Zr3CN (R3m, #160) by DFT-LDA -> average volume per atom 14.4 Å³/atom
CoNiTe4 (P-3m1), 1 + 1 superlattice by DFT (PBE) (remark: doubtful: it includes the strain energy of another functional's geometry) -> formation energy per atom -0.20 eV per atom
Pb2HfTiN4 (Pmc21), 2 + 2 superlattice by DFT (PBEsol) -> Hf–neighbour distance averaged over the 4 closest atoms 2.045 Å
Zn6SSe5 (Cm, #8) by r2SCAN meta-GGA -> electron effective mass m* 0.14 m0
CuAl2S4, ultrathin sheet, two layers, parallel, S over a deeper S by PBE+D3(BJ) -> mean density of states in a window of roughly ±0.2 eV centred on E_F 0.310 states/eV per atom, binding energy per unit area between the two layers 0.777 J m-2
cubic strontium titanium trioxide (Pm-3m, #221) by DFT (PBEsol) -> theoretical density 5.152 g cm⁻³, mean NN distance 2.109 Å, lattice parameter along the a axis 3.896 Å, Sr–neighbour distance averaged over the 12 closest atoms 2.755 Å [experiment: density 5.13 g/cm³ (isometric, single crystal), a = 3.905 Å (perovskite, 298 K)]
GaSb (gallium(III) antimonide), ultrathin sheet by r²SCAN+D3(BJ) -> formation energy per atom 0.28 eV per atom
MoWGe2Si2 (P4mm), 1 + 1 superlattice by DFT-LDA -> formation energy per atom -0.30 eV per atom
NiBr2 (nickelous bromide), ultrathin sheet, two layers, turned 180°, Br over Br by DFT (PBE) -> magnetic moment per atom 0.67 μB per atom
ordered Sc0.5Al0.5BN2 (P3m1, #156), 1 + 1 superlattice by PET-MAD-S 1.6 (machine-learned potential) -> average volume per atom 9.1 Å³/atom
Na3As-type trisodium phosphide by revPBE+D3 (remark: doubtful: it includes the strain energy of another functional's geometry) -> formation energy per atom -0.38 eV per atom [experiment: formation enthalpy -32 kcal/mol (Na3As type)]
ordered Sr0.5Ba0.5HfO3 (P4/mmm, #123) by SCAN -> calculated energy gap 4.18 eV
GaAlO3 (Cm, #8) by optB86b-vdW -> electron effective mass m* 0.33 m0
In2S3 (diindium trisulfide), ultrathin sheet, two layers, parallel, S over a deeper S by PBE+D3(BJ) -> VBM depth below vacuum 6.69 eV
face-centered cubic gold by EAM (force field) -> average volume per atom 17.9 Å³/atom [experiment: volume 16.88 Å³/atom (293 K, diffraction)]
Yb2RbTlS2Se2 (R3m, #160), 1 + 1 superlattice by MACE-MPA-0 (machine-learned potential) -> bulk modulus K 30 GPa
ordered Na0.5Li0.5Ta0.5Nb0.5O3 (R3, #146), 2 + 2 superlattice by r2SCAN meta-GGA -> average volume per atom 11.3 Å³/atom
SiGe (Pmma), 2 + 2 superlattice by DFT (PBE) -> average volume per atom 22.1 Å³/atom
BiSbSeTe2, ultrathin sheet by PET-OMat-S (machine-learned potential) (remark: doubtful: it includes the strain energy of another functional's geometry) -> formation energy per atom -0.24 eV per atom
NiPtFe2 (P4/mmm, #123), 4 + 4 superlattice by DFT (PBE) -> formation energy per atom -0.12 eV per atom
Sc2CdHgIn2C4 (P-4m2), 1 + 1 superlattice by DFT (PBE) (remark: doubtful: the gap is so narrow that the bands may be inverted) -> electron effective mass m* 0.21 m0
HfTiBC (Pc, #7), 2 + 2 superlattice by r²SCAN+rVV10 -> calculated energy gap 0.00 eV
MoTe2, sheet, two layers, turned 180°, Te over Te by rev-vdW-DF2 -> binding energy per unit area between the two layers 0.213 J m-2
TaSSe, ultrathin sheet, two layers, parallel, Se over a hollow by rev-vdW-DF2 (remark: doubtful) -> work function 5.84 eV
BAlSb2 (P3m1, #156) by DFT (PBEsol) -> average volume per atom 23.2 Å³/atom
ZrSnS2Se2 (P3m1, #156) by PBE+D3(BJ) -> formation energy per atom -0.97 eV per atom
CsSnClIBr (Pmmm), 2 + 2 superlattice by AM05 -> reciprocal of the direction-averaged inverse hole effective mass 0.402 m0
SrPbPI, ultrathin sheet, two layers, turned 180°, Pb over Sr by DFT-LDA (remark: doubtful) -> work function 6.10 eV
Ag3Au3Sn2 (P-6m2, #187) by r2SCAN meta-GGA -> average volume per atom 19.0 Å³/atom
Ba2TeSe (P4/mmm), 3 + 3 superlattice by DFT (PBEsol) -> average volume per atom 39.0 Å³/atom
In4Ga2Sb3As3 (Pmn21, #31), 2 + 2 superlattice by DFT (PBE) -> average volume per atom 30.9 Å³/atom
ordered In0.5Ga0.25Al0.25Sb (P-4m2, #115) by DFT (PBE) (remark: doubtful: it includes the strain energy of another functional's geometry) -> formation energy per atom -0.12 eV per atom